Simulation summary

BEEF-vdW run on V2WS4Se2 in P3m1, #156 finished: atomic volume = 20.6 Å^3/atom
r2SCAN+rVV10 run on C4H10Cl2N10Zn in C2/c, #15, P = 16 GPa finished: atomic volume = 7.6 Å^3/atom [observed: C4H10Cl2N10Zn (C2/c) at ambient pressure: volume 11.06 Å³/atom (120 K, diffraction)]
SevenNet-l3i5 (machine-learned potential) run on La2CuO4 in Cmce, +3% biaxial strain in the (001) plane finished: atomic volume = 14.3 Å^3/atom [observed: unstrained La2CuO4 (Cmce): volume 13.63 Å³/atom (diffraction)]
MACE-MPA-0+D3(BJ) (machine-learned potential) run on rock-salt YN, biaxially strained by -0.5% in the (111) plane finished: atomic volume = 14.4 Å^3/atom [observed: unstrained YN (Fm-3m): volume 14.65 Å³/atom (diffraction)]
PBEsol run on Zn3Fe2Mn in Cmmm, #65 finished: atomic volume = 12.2 Å^3/atom
PBEsol run on Ca3Ti2O7 in Cmc21, at 10 GPa finished: atomic volume = 11.1 Å^3/atom
PBEsol run on stannite-type CdCu2SiTe4, biaxially strained by -1.2% in the (110) plane finished: atomic volume = 27.0 Å^3/atom
HSE06 run on ZnAu6Sc in P4/mmm, #123 finished: atomic volume = 17.5 Å^3/atom
PET-OMAD-S (machine-learned potential) run on TiCdO3 in Pnma, #62 finished: atomic volume = 10.9 Å^3/atom [observed: TiCdO3 (Pna21): volume 11.03 Å³/atom (diffraction)]
HSE06 run on Hf3Y2N4 in P-3m1, #164 finished: atomic volume = 14.1 Å^3/atom
LDA run on AlAuTe2 in I-42d, #122 finished: atomic volume = 29.1 Å^3/atom
HSE06 run on Al5Cu4Co in C2/m, #12 finished: atomic volume = 13.6 Å^3/atom
r2SCAN run on Fe2CoAl2Ga2 in Fmmm finished: atomic volume = 12.8 Å^3/atom
LDA run on AlCuAgPt in Pmmm, #47, biaxially strained by -0.8% in the (001) plane finished: atomic volume = 13.8 Å^3/atom
PBEsol run on rocksaline MoMgN2, biaxially strained by +3% in the (0001) plane finished: atomic volume = 10.0 Å^3/atom [observed: unstrained MoMgN2 (P63/mmc): volume 9.68 Å³/atom (298 K, diffraction)]
SevenNet-0 (machine-learned potential) run on Ni4PtCoW6 in Amm2, #38, biaxially strained by -3% in the (100) plane finished: atomic volume = 13.6 Å^3/atom
r2SCAN run on Ni3B2 in Immm, -2% uniaxial strain along [001] finished: atomic volume = 8.3 Å^3/atom
r2SCAN run on Al5AuMoTi in Pmm2, #25 finished: atomic volume = 15.4 Å^3/atom
HSE06 run on CoMn7 in R-3m, #166 finished: atomic volume = 16.4 Å^3/atom
SG4 run on Ag2Ba in P6/mmm, #191 finished: atomic volume = 28.3 Å^3/atom [observed: Ag2Ba (Imma): volume 28.16 Å³/atom (diffraction)]
HSE06 run on C14 Cr2Ti, biaxially strained by -0.75% in the (10-10) plane finished: atomic volume = 12.9 Å^3/atom [observed: unstrained Cr2Ti (P63/mmc): volume 14.05 Å³/atom (diffraction)]
r2SCAN run on Hg6S4SeTe in Cm, #8 finished: atomic volume = 28.1 Å^3/atom
HSE06 run on Li2HgGeS3Se in P1, P1 order with 50% unlike pairs finished: atomic volume = 22.2 Å^3/atom
GFN1-xTB (tight binding) run on PbGe14Si in P3m1, #156, P = 3 GPa finished: atomic volume = 24.1 Å^3/atom
CHGNet 0.3.0 (machine-learned potential) run on wurtzite ZnTe, biaxially strained by -1.6% in the (10-10) plane finished: atomic volume = 29.4 Å^3/atom [observed: unstrained ZnTe (P63mc): volume 27.59 Å³/atom (diffraction)]
rev-vdW-DF2 run on SiCl3 in R-3 finished: atomic volume = 28.4 Å^3/atom
SevenNet-0 (machine-learned potential) run on NbK2Br2I4 in I4/mmm, #139 (remark: doubtful: it relaxed to a cell whose proportions differ from the given one's by over 8%) finished: atomic volume = 40.4 Å^3/atom
PBEsol run on In3ZnAsTe4 in P1, #1, ordered, space group P1, 39% unlike pairs finished: atomic volume = 31.8 Å^3/atom
optB88-vdW run on LaPtSnSi in Cmcm finished: atomic volume = 23.3 Å^3/atom
PBEsol run on Ti3ZrB2 in P-1, #2, biaxially strained by -0.75% in the (100) plane finished: atomic volume = 13.5 Å^3/atom
r2SCAN run on Pt3Ag2Cu2 in C2/m finished: atomic volume = 14.8 Å^3/atom
PBEsol run on Li8Si in I4/mmm finished: atomic volume = 17.0 Å^3/atom